1. BaSc$_{15}$S$_{16}$ [R-3m], nonmagnetic calculation: r²SCAN atomic volume 18.3 Å3/atom
2. LiNiCuZnSb2 [P4/nmm]: r2SCAN+rVV10 atomic volume 16.8 Å3/atom
3. LiAl$_3$ [P6$_3$/mmc]: PBEsol atomic volume 16.1 Å3/atom
4. MnPdHg [P2$_1$/m]: r²SCAN atomic volume 17.9 Å3/atom
5. AgPSe [Pnma]: r²SCAN atomic volume 22.8 Å3/atom
6. CaMg$_2$Mn$_2$(CN$_2$)$_5$ [P-1]: r2SCAN+rVV10 atomic volume 11.6 Å3/atom
7. LiCaSb [F-43m]: r2SCAN+rVV10 atomic volume 24.4 Å3/atom
8. LiMg$_2$InTe$_4$ [Pmn2$_1$]: r2SCAN+rVV10 atomic volume 33.1 Å3/atom
9. Ba$_2$Pd$_6$Si [R-3m]: r²SCAN atomic volume 19.7 Å3/atom
10. CsRbSc$_4$Hf$_6$N$_{12}$ [P2/m]: r²SCAN atomic volume 13.1 Å3/atom
11. AlB2-type niobium diboride: r²SCAN atomic volume 9.2 Å3/atom
12. BaThAlP3 [Pnma]: r²SCAN atomic volume 24.8 Å3/atom
13. Ca8Pd7ThF48 [R-3, rhombohedral]: r²SCAN atomic volume 14.7 Å3/atom
14. BeV$_2$O$_6$ [P-1]: r2SCAN+U atomic volume 14.9 Å3/atom
15. In$_4$HfRu(BO$_3$)$_6$ [P-1]: r²SCAN atomic volume 10.3 Å3/atom
16. Cs$_4$Ni$_6$BC$_{27}$Te$_8$ [Pm]: r²SCAN atomic volume 18.9 Å3/atom
17. A15 trichromium silicide: PBEsol atomic volume 11.1 Å3/atom [experiment: volume 11.81 Å³/atom (diffraction)]
18. InAlSb$_2$ [I-42d]: HSE06+D3 atomic volume 30.6 Å3/atom
19. NiPt$_2$Cu [R-3m]: r²SCAN atomic volume 13.5 Å3/atom
20. InAs3O6 [P-1]: HSE06 atomic volume 18.4 Å3/atom
21. Cd$_{15}$PdTe$_{15}$ [Pmn2$_1$]: r²SCAN atomic volume 34.4 Å3/atom
22. yttrium monosilicide [Cmcm]: r²SCAN atomic volume 21.8 Å3/atom
23. LaBiO$_3$ [R-3m]: r2SCAN+U atomic volume 18.3 Å3/atom
24. Al$_8$Sb$_3$As$_5$ [P-42m]: r2SCAN+rVV10 atomic volume 25.0 Å3/atom
25. ThGeO [Cmcm]: r²SCAN atomic volume 18.5 Å3/atom
26. CaGeN$_2$ [P3m1]: HSE06 atomic volume 13.2 Å3/atom
27. CsTi$_{24}$Ta$_6$Ga$_9$C$_{18}$O$_6$ [P-62m]: r²SCAN atomic volume 13.4 Å3/atom
28. MoNi$_{10}$B$_3$ [Fm-3m]: r²SCAN atomic volume 9.9 Å3/atom
29. Ba$_2$MoO$_4$ [I4/mmm], nonmagnetic calculation: r2SCAN+rVV10 atomic volume 15.3 Å3/atom
30. CrRu$_{12}$Ge$_{10}$As [P3]: r2SCANh atomic volume 14.1 Å3/atom
31. NaSr$_6$Ni$_8$Ir$_2$Zn$_3$Si$_2$ [P-3m1]: r2SCAN+rVV10 atomic volume 21.8 Å3/atom
32. Th$_2$O$_2$S [P-3m1]: r²SCAN atomic volume 18.2 Å3/atom